Calculated properties

Cu2RbCsBrCl3 (Cm)
functional: HSE06
lowest zone-centre optic mode frequency (negative when imaginary): 29.01 1/cm

MoSc2O6 (I-42m)
functional: PET-OMat-S (machine-learned potential)
V/N: 12 Å³/atom

NiGa (Cmcm)
functional: r2SCAN
remark: without LO-TO splitting
highest Γ-point phonon frequency: 273 1/cm

ScIn2AlN4 (Amm2)
functional: r2SCAN
remark: without LO-TO splitting
highest Γ-point phonon frequency: 656 1/cm

rhombohedral double perovskite BiBa2SbO6, -1% biaxial strain in the (0001) plane
functional: DD-RSH-CAM
calculated band gap E_g: 3.7 eV

NiRh2MgC (P4/mmm), -2.4% biaxial strain in the (110) plane, other dimensions held
functional: MACE-MPA-0 (machine-learned potential)
remark: without LO-TO splitting
highest Γ-point phonon frequency: 514 1/cm

AgCu2PS4 (Pmn21)
functional: B3PW91
calculated minimum direct energy gap: 2.939 eV

Ca3AlN3 (P4/mmm), +1% uniaxial strain along [001]
functional: PET-OMAD-S (machine-learned potential)
lowest zone-centre optic mode frequency (negative when imaginary): 157.7 1/cm

Al6GaP4As3 (R3m)
functional: HSE06
calculated band gap E_g: 2.0 eV

HfY2O3 (I4/mmm), on the lattice of Y2HfN3
functional: HSE06
N(E) within ~0.2 eV of E_F: 0.241 states/eV per atom

tin ditelluride (P-3m1)
functional: AM05
calculated band gap E_g: 0.0 eV

PdHf3 (P4/mmm)
functional: PET-OMat-S (machine-learned potential)
G_Hill: 47.09 GPa
E_VRH: 125.1 GPa
C11: 182.3 GPa
C12: 80.38 GPa
C13: 104.6 GPa
C33: 148.6 GPa

KRb5O2Te (P4/mmm)
functional: HSE06
lowest zone-centre optic mode frequency (negative when imaginary): 42.13 1/cm

CuIr2Ti (I4/mmm)
functional: r2SCAN
phonon resistivity ρ_ph perpendicular to c at T = 300 K: 24.23 μΩ·cm
phonon-limited electrical resistivity ρ_c at 300 K: 23.05 μΩ·cm
electron-phonon coupling parameter: 0.644
300 K electron mean free path: 3.926 nm

Zn2Hg2MgSe5 (I-4m2)
functional: PBEsol
V/N: 26 Å³/atom

LaSF (R-3m)
functional: PBEsol
V/N: 23 Å³/atom
experimental value: LaSF (P4/nmm): volume 18.96 Å³/atom (diffraction)

Ti3Ir (Fm-3m)
functional: LAK
remark: doubtful: the cells may be in different spin or electronic states, so their differences needn't come from the stated change
V/N: 16 Å³/atom
experimental value: Ti3Ir (Pm-3n): volume 15.64 Å³/atom (diffraction)

Al3As3Si3SeS2 (P31m)
functional: rVV10
K_0: 35 GPa

Ag3Ti (P63/mmc), +2% biaxial strain in the (0001) plane
functional: EAM (force field)
elastic strain energy: 7.498 meV per atom
half-trace of the in-plane stress tensor (compression negative): 3.198 GPa

Al5InAs3Sb3 (P3m1), -0.5% biaxial strain in the (11-20) plane
functional: r2SCAN
elastic strain energy: 0.544 meV per atom
half-trace of the in-plane stress tensor (compression negative): -0.648 GPa

Ti2BaKO6 (Pmm2)
functional: LDA
remark: doubtful
N(E) within ~0.2 eV of E_F: 0.527 states/eV per atom

SnMnCu2SSe3 (Cm)
functional: r2SCAN
N(E) within ~0.2 eV of E_F: 0.035 states/eV per atom
spin polarization ratio near the Fermi energy: 61.85 %
largest on-site spin moment: 4.327 μB

Rb2AsAgCl6 (Fm-3m)
functional: SCAN0
V/N: 27 Å³/atom

Al3In2As2Sb3 (R3m)
functional: SevenNet-0 (machine-learned potential)
remark: without LO-TO splitting
highest Γ-point phonon frequency: 308 1/cm